zinc metaphosphate [P2$_{1}$, #4] by DD-r²SCANH with spin-orbit coupling -> calculated bandgap energy 10.15 eV
CsNiBr3 [P63/mmc] by r²SCAN+rVV10 -> ρ$_{calc}$ 4.82 g cm⁻³, decomposition energy (negative if stable) -44 meV atom⁻¹, atomization energy per atom 3.31 eV per atom
GdPdGe$_{2}$ (gadolinium palladium germanide) [Cmcm, #63] by DFT (r2SCAN) -> maximum magnetic moment on an individual atom 7.12 Bohr magnetons, J$_{s}$ 0.00 T, unsigned degree of spin polarisation at E$_{F}$ 0.0 %, magnetic energy difference ΔE = E$_{other}$ − E$_{FM}$ (lowest-energy other order) -12 meV per magnetic atom
intermetallic Pt$_{2}$CdZn$_{3}$ [Cmmm, #65] by DFT (r2SCAN) -> atomic volume 18.3 A^3/atom
intermetallic FePd$_{3}$ [P6$_{3}$/mmc, #194] by DFT (PBE) -> atomic volume 14.7 A^3/atom
α-VNaO$_{2}$ by r²SCAN+U -> current spin polarization along the optimal direction 0.0 %, max. AM spin splitting 0.00 eV, average AM spin splitting 0.000 eV
PtSiSb [Pbca, #61] by DFT (r2SCAN) -> net magnetization 0.00 μ_B/atom
CuCdBS3 [P21] by HSEsol -> atomic volume 16.8 A^3/atom
YPtSb [F-43m] by hybrid DFT (HSE06) -> atomic volume 23.6 A^3/atom [observed: volume = 23.05 Å³/atom (diffraction)]
CsMnO$_{2}$ (cesium manganese oxide) [Pnma, #62] by hybrid DFT (HSE06) -> calculated min. direct gap 0.49 eV, ρ$_{calc}$ 4.78 g cm⁻³, decomposition energy (negative if stable) 171 meV atom⁻¹
Co$_{2}$Cr$_{3}$AsN [Fd$\bar{3}$m, #227] by DFT (LDA) -> atomic volume 10.0 A^3/atom
La2Lu3Pb3 [P63/mcm] by DFT (r2SCAN) -> formation energy -0.58 eV per atom